Calculated properties

| Crystal | Space group | System | Method | Remark | Result | measured |
|---|---|---|---|---|---|---|
| NbMnPt14 | P4/mmm | neutral Pt vacancy (site 5 of 5), 32-atom cell | r2SCAN+rVV10 | doubtful | net spin moment of the cell 8.758 μB | - |
| rhombohedral Cd3Hg2Zn2S7 | R3m, #160 | P substitutional on S (P_S) (next to 3 Cd and 1 Hg), 3.57% P-doped | r2SCAN+rVV10 | doubtful: the moment doesn't fit the electron count, so bands are partly filled on this k-mesh | net spin moment of the cell 0.561 μB; largest spin moment on one atom 0.166 μB | - |
| orthorhombic TiFeSi | Pnma, #62 | (010) surface plane, 7.7 Å slab | PBEsol | - | net moment 0.17 μB/atom | - |
| orthorhombic Ga3BP4 | Amm2, #38 | - | HSE06 | - | theoretical band gap 1.52 eV | - |
| InAl3Sb4 | R3m | - | r2SCAN | - | volume 30.9 Å³/atom | - |
| tetragonal ZrPt7Ge2 | I4/mmm, #139 | - | r2SCAN | - | energy of formation -0.73 eV/atom | - |
| Mg3Y3PdCu2 | P-62m | - | SevenNet-0 (machine-learned potential) | - | bulk modulus 60 GPa | - |
| Cu2In2Sb | C2/m | (100) surface, 12.8 Å film | HSE06 | - | theoretical band gap 0.00 eV | - |
| monoclinic Ca2NiWO6 | P2_1/c, #14 | - | WC | - | largest spin moment on one atom 1.549 μB | ordered moment 1.94 μB (for Ni, at 10 K, by neutron diffraction, on a powder) |
| monoclinic NbMoS3Se | Pm, #6 | - | r2SCAN+D3(BJ) | - | volume 19.1 Å³/atom | - |
| monoclinic La2NSeF | C2/m, #12 | (110) surface plane, 11.4 Å slab | LDA | - | theoretical smallest direct gap 2.024 eV | - |
| triclinic Cd2CuP2O8 | P-1, #2 | (001) surface plane, 6.5 Å slab | HISS | - | ionization energy 8.68 eV | - |